First-principles data

1. Pt3Ge2 in No. 63, -2.4% uniaxial deformation along [010]: SevenNet-0 (machine-learned potential) mean atomic volume 16.6 Å³/atom; vs observed: unstrained Pt3Ge2 (Pnma): volume = 15.83 Å³/atom (diffraction)
2. MoWS4 in No. 12, biaxially strained by -0.5% in the (100) plane: PBE+D3(BJ) mean atomic volume 17.2 Å³/atom
3. cubic double perovskite Sr2CdWO6 in No. 225: PBEsol mean atomic volume 13.8 Å³/atom
4. GeZrO3 in P4mm: PBE mean atomic volume 14.5 Å³/atom
5. Si5GeN8 in No. 6, biaxially strained by +2% in the (001) plane: PBE mean atomic volume 11.2 Å³/atom
6. AlN in P-6m2: PBEsol mean atomic volume 8.8 Å³/atom; vs observed: AlN (P63mc): volume = 10.43 Å³/atom (diffraction)
7. Sn4GeSi3 in No. 25, biaxially strained by +2.4% in the (010) plane: PBEsol mean atomic volume 28.1 Å³/atom
8. cesium silver bismuth bromide double perovskite: r2SCAN mean atomic volume 36.4 Å³/atom
9. HgCdS2 in No. 123: PET-MAD-S 1.6 (machine-learned potential) mean atomic volume 20.7 Å³/atom
10. Cu2Ga3Al3 in P-4m2, at 10 GPa: PET-OMat-S (machine-learned potential) mean atomic volume 14.0 Å³/atom
11. AlBSb2 in No. 51: rev-vdW-DF2 mean atomic volume 26.2 Å³/atom
12. FeSi-type osmium monosilicide: MACE-MPA-0 (machine-learned potential) mean atomic volume 13.5 Å³/atom; vs observed: volume = 13.22 Å³/atom (diffraction)
13. antimony trisulfide in No. 12, biaxially strained by +1.5% in the (001) plane: r²SCAN+D3(BJ) mean atomic volume 25.8 Å³/atom; vs observed: unstrained Sb2S3 (Pnma): volume = 24.36 Å³/atom (diffraction)
14. WMoSe2Te2 in No. 156, biaxially strained by +1.5% in the (0001) plane: r²SCAN+rVV10 mean atomic volume 23.6 Å³/atom
15. Sr2MnCoO6 in No. 123, biaxially strained by -2.4% in the (100) plane: MACE-MPA-0 (machine-learned potential) mean atomic volume 11.4 Å³/atom
16. Ba2MnCdO4 in No. 123, biaxially strained by -1.2% in the (001) plane: MACE-MPA-0 (machine-learned potential) mean atomic volume 18.5 Å³/atom
17. YGa2AlN4 in No. 6, biaxially strained by -0.8% in the (001) plane: LDA mean atomic volume 12.2 Å³/atom
18. ZrSi3C2Ge2 in No. 156: rev-vdW-DF2 mean atomic volume 15.2 Å³/atom
19. AlSb in F-43m: SCAN mean atomic volume 29.4 Å³/atom; vs observed: volume = 28.86 Å³/atom (diffraction)
20. VMo2N3 in No. 187, biaxially strained by +2.4% in the (11-20) plane: PET-OMat-S (machine-learned potential) mean atomic volume 9.9 Å³/atom
21. Zn8S5Se3 in P3m1: PET-OMat-S (machine-learned potential) mean atomic volume 21.5 Å³/atom
22. Ti2HfO5 in No. 8, biaxially strained by -2.4% in the (001) plane: MACE-MPA-0 (machine-learned potential) mean atomic volume 11.9 Å³/atom
23. löllingite-type ruthenium diarsenide, biaxially strained by +2.4% in the (001) plane: MACE-MPA-0 (machine-learned potential) mean atomic volume 17.7 Å³/atom; vs observed: unstrained RuAs2 (Pnnm): volume = 16.61 Å³/atom (diffraction)
24. cubic perovskite cesium cadmium fluoride, +2.4% uniaxial deformation along [001]: PBE mean atomic volume 19.1 Å³/atom
25. bismuth antimonate in No. 65: PET-MAD-S 1.6 (machine-learned potential) mean atomic volume 14.3 Å³/atom; vs observed: BiSbO4 (C2/c): volume = 12.86 Å³/atom (293 K, diffraction)
26. spinel cadmium indium sulfide: PBEsol mean atomic volume 22.7 Å³/atom; vs observed: volume = 22.48 Å³/atom (diffraction)
27. spinel cadmium gallate in No. 227: PBEsol mean atomic volume 11.5 Å³/atom
28. calcite-type scandium borate, biaxially strained by -1% in the (11-20) plane: CHGNet 0.3.0 (machine-learned potential) mean atomic volume 10.2 Å³/atom; vs observed: unstrained ScBO3 (R-3c): volume = 9.93 Å³/atom (diffraction)
29. GdLaRu4Si4 in Cmmm: MACE-MPA-0 (machine-learned potential) mean atomic volume 17.5 Å³/atom
30. fcc tungsten: r2SCAN mean atomic volume 16.3 Å³/atom; vs observed: W (Im-3m): volume = 15.85 Å³/atom (298 K, diffraction)
31. InGa3Al2As6 in P3m1, +0.5% biaxial strain in the (11-20) plane: PET-OMAD-S (machine-learned potential) mean atomic volume 23.8 Å³/atom
32. TaWS2Se2 in No. 187: PBE+D3(BJ) mean atomic volume 19.3 Å³/atom